Simulation summary

Calculations on monoclinic GeTi2O6 [C2] with DFT (PBE) (remark: doubtful) yield a m_h* (harmonic average over directions) of 2.714 m_e.
As measured, SrTiO3 (Pm-3m) has a volume of 11.91 Å³/atom (diffraction). Calculations on SrTiO3 [Amm2] with rigid-ion Morse (force field) (remark: doubtful) yield an atomic volume of 12 A^3/atom.
With PET-MAD-S 1.6 (machine-learned potential), we obtain for tetragonal ordered InP0.5As0.5 [P-4m2] an atomic volume of 27 A^3/atom.
With PET-OMAD-S (machine-learned potential), we obtain for SnSi9 [I-4m2] (on the lattice of GeSi9) a second-order elastic constant C44 of 51.33 GPa.
Calculations on monoclinic BiSbSeTe2 [P2_1/m] with PBE+D3(BJ) yield a G_H of 22.37 GPa and an E_Hill of 55.52 GPa.
Calculations on rhombohedral GaAlSe2Te [R3m] with DFT-LDA yield an atomic volume of 23 A^3/atom.
With DFT (PBEsol), we obtain for orthorhombic PbIn2P2 [Cmcm] (uniaxial strain ∥ [100]: -0.8%) an atomic volume of 24 A^3/atom.
With PBE+D3(BJ), we obtain for tetragonal PbZnAg2S4 [I-42m] an atomic volume of 23 A^3/atom.
With MACE-MPA-0 (machine-learned potential), we obtain for rhombohedral BiNbLi2O6 [R-3] an atomic volume of 12 A^3/atom.
With PET-OMat-S (machine-learned potential), we obtain for tetragonal Pd3Zr2Ba2O8 [I4/mmm] (remark: without LO-TO splitting) a highest phonon wavenumber at q = 0 (without LO–TO splitting) of 640 1/cm.
In the lab, SnS2 (hexagonal, P-3m1) shows a density of 4.5 g/cm³. With DFT (PBEsol), we obtain for cubic SnS2 (tin disulfide) [Fd-3m] an a-axis length of 10.35 angstrom, a calculated density of 4.378 g/cc and an average nearest-neighbor distance of 2.572 angstrom.
In experiments on unstrained WO3 (P21/c), the volume is 13.24 Å³/atom (diffraction). Calculations on WO3 [Pm-3m] (+0.5% biaxial strain in the (001) plane) with PET-OMAD-S (machine-learned potential) yield an atomic volume of 14 A^3/atom.
Calculations on cubic BiYCaBaO6 [F-43m] with MACE-MPA-0 (machine-learned potential) yield an atomic volume of 16 A^3/atom.
Calculations on Fe3Pt2Ni3 [Pmmm] (+1% biaxial strain in the (010) plane, other dimensions held) with DFT (PBEsol) yield a magnetization M of 1.4 μB per atom.
Calculations on AuBiS2 [P3m1] with DFT-LDA yield an electronic density of states near the Fermi level (within about 0.2 eV) of 0.258 states/eV per atom and a ⟨v_F⟩ of 5.351 10⁵ m/s.
With MACE-MPA-0 (machine-learned potential), we obtain for SrCu2O2 [I41/amd] (-0.8% biaxial strain in the (001) plane) an energy difference ΔE with respect to the unstrained lattice of 0.527 meV per atom and a mean biaxial stress (tension positive) of -0.710 GPa.